Simulation summary

| Crystal | Space group | Case | Theory | Remark | Result | experimental value |
|---|---|---|---|---|---|---|
| O5SiSr3 | P4/ncc | - | hybrid DFT (HSE06) | - | calculated smallest direct gap 5.58 eV | - |
| Ba2NbNiO6 | R-3m | - | r2SCAN+U | - | shear modulus of elasticity 73 GPa; E 185 GPa | - |
| CdHg2Se3 | Cc | - | r2SCAN+rVV10 | - | density 7.21 g/cm^3; energy relative to competing phases 20 meV/atom; cohesive energy per atom 2.21 eV per atom | - |
| O2PtRh(10-12) surface | P63/mmc | slab: large | DFT (r2SCAN) | - | *H2O adsorption energy ΔE from r2SCAN -1.06 eV; *NH3 adsorption energy ΔE from r2SCAN -1.67 eV; r2SCAN adsorption energy difference (H2O minus NH3) 0.61 eV | - |
| As2Ca4Se5Sr2Zn2 | R-3m | - | G0W0 with spin-orbit coupling | - | calculated Eg 1.6 eV | - |
| Cu2In2O5 | Pna21 | - | hybrid DFT (HSE06) | - | formation enthalpy -1.2 eV per atom | - |
| InTiS2 | R-3m | - | DFT (r2SCAN) | - | density 4.41 g/cm^3; energy relative to competing phases 19 meV/atom; cohesive energy per atom 4.43 eV per atom; DOS at EF 0.53 per eV per atom | - |
| Er3GaGe2Ru2 | Cmc21 | - | DFT (r2SCAN) | 4f levels left out | calculated Eg 0.0 eV | - |
| ordered Hf2IrPdSnSb0.5As0.5(10-11) surface | R3m | - | DFT (r2SCAN) | may be polar | surface energy σ 1.9 J/m2 | - |
| Ga2S3 | P21 | - | r2SCAN+rVV10 | - | effective hole mass mh* along the direction of smallest mass 1.13 m_0; mh* along the heaviest direction 45.79 m_0; splitting between the spin-up and spin-down valence band maxima 0.00 eV; splitting between the top two valence bands at the VBM 0.24 eV | - |
| Sc2AlSiSe4 | P-3m1 | neutral Se vacancy, Se-rich | hybrid DFT (HSE06) | - | defect formation enthalpy ΔHf 3.9 eV | - |
| Ag31Au(SO4)8Te8 | R3 | - | HSEsol | - | mean atomic volume 16 Å3/atom | - |
| CdO3Ti | P63/mmc | - | HSEsol | - | calculated Eg 2.2 eV | CdO3Ti (Pnma): band gap = 2.8 eV (powder, diffuse reflectance) |
| Al2As4BeGe | I-4 | - | r2SCAN+rVV10 | - | magnetic moment 0.0 μ_B/atom | - |
| CaMgMnO4 | Pmc21 | - | r2SCAN+U | the magnetic order is undecided | site magnetic moment (max.) 2.66 μ_B; saturation magnetisation μ_0M_s 0.49 T; energy change from FM to the most stable non-FM ordering 0.0 meV per magnetic atom | - |
| Co2S4Zn | Fd-3m | - | DFT (r2SCAN) | - | incompressibility 117 GPa | - |